DFT (r2SCAN) run on Sc2Ge in Cmcm finished: volume = 21 Å³/atom
DFT (r2SCAN) run on Cs6Ba2CaI12 in R-3 finished: volume = 52 Å³/atom
r²SCAN+rVV10 run on Al2MoO6 in P21/c finished: volume = 10 Å³/atom
r²SCAN+rVV10 run on Al4As2Se3 in P1 finished: volume = 24 Å³/atom
DFT (r2SCAN) run on BaAlSn3 in Cm finished: volume = 31 Å³/atom
DFT (r2SCAN) run on orthorhombic Zr3N4 finished: volume = 12 Å³/atom; vs observed: Zr3N4 (I-43d): volume 10.94 Å³/atom (diffraction)
DFT (r2SCAN) run on Ti6Mn9BeGa2 in C2 finished: volume = 14 Å³/atom
r²SCAN+U run on ZnFeO2 in Cm finished: volume = 12 Å³/atom
r²SCAN+rVV10 run on Bi2ZnO4 in Cc finished: volume = 15 Å³/atom
r²SCAN+rVV10 run on Mo3Te5 in C2/m finished: volume = 25 Å³/atom
r²SCAN+rVV10 run on Y2ScNi2Bi5 in C2/m finished: volume = 26 Å³/atom
r²SCAN+U run on Cu2MgMn3O8 in P4332 finished: volume = 10 Å³/atom
r²SCAN+rVV10 run on Bi4TeS5 in Pmc21 finished: volume = 28 Å³/atom
DFT (r2SCAN) run on TaNb2O8 in C2/m finished: volume = 13 Å³/atom
r²SCAN+rVV10 run on NiGaSbS4 in P2/m finished: volume = 22 Å³/atom
DFT (r2SCAN) run on SrCoF6 in R-3 finished: volume = 12 Å³/atom
DFT-PBEsol run on Zr2Nb4Mn7 in R-3m finished: volume = 14 Å³/atom
DFT (r2SCAN) run on Al2WO6 in P-31m finished: volume = 9 Å³/atom
DFT (r2SCAN) run on SrCa2In2N4 in C2/m finished: volume = 17 Å³/atom
DFT (r2SCAN) run on ScMgNi5 in P4/nmm finished: volume = 13 Å³/atom
DFT (r2SCAN) run on Ta2BeC in P63/mmc finished: volume = 13 Å³/atom
DFT (r2SCAN) run on Ga2AlAs3 in Cc finished: volume = 23 Å³/atom
r²SCAN+U run on BaCu2O3 in P41212 finished: volume = 14 Å³/atom
r²SCAN+rVV10 run on TiRuTeO7 in P-1 finished: volume = 11 Å³/atom